Computed values

At the HSE06 level, monoclinic NiCu2GeS4 (space group C2) shows a computed E_g of 1.19 eV. As measured, NiCu2GeS4 (I-4) has a band gap of 1.8 eV (film).

At the HSE06 level, monoclinic Rb3Cs2Br5 (space group C2/m) shows a computed E_g of 5.20 eV.

At the HSE06 level, orthorhombic C12H8INO2 (space group Fdd2) shows a computed E_g of 2.54 eV.

According to HSE06, MgTiRhIn (space group F-43m) has a computed E_g of 0.81 eV.

At the r2SCAN+rVV10 level, monoclinic Sr2SiSe4 (space group P2_1/m) shows a computed E_g of 2.65 eV.

According to r2SCAN+rVV10, monoclinic CsSeO2F (space group P2_1/m) has a computed E_g of 3.87 eV.

According to r2SCAN+rVV10, Cs3RbCu2As2 (space group Pm) has a computed E_g of 0.99 eV.

At the HSE06 level, orthorhombic VCrLiO4 (space group Imma) shows a computed E_g of 2.48 eV.